HSE06 gives rhombohedral Ti₃NbC₄ in #166 a lowest optical phonon at the zone centre (negative if imaginary) of 135.8 cm⁻¹.

PBEsol gives hexagonal HfMoSi in #189 a bulk modulus of 196 GPa.

r²SCAN gives rhombohedral Pb₂MgSnTe₄ in #166 a mean electron mass of 0.17 m_e.

PBEsol predicts that orthorhombic Cu₂GeSe₃ in #44 (+0.5% biaxial strain in the (001) plane) has a volume of 21.2 Å³/atom. Measurements on unstrained Cu2GeSe3 (Cc) find a volume of 21.48 Å³/atom (293 K, diffraction).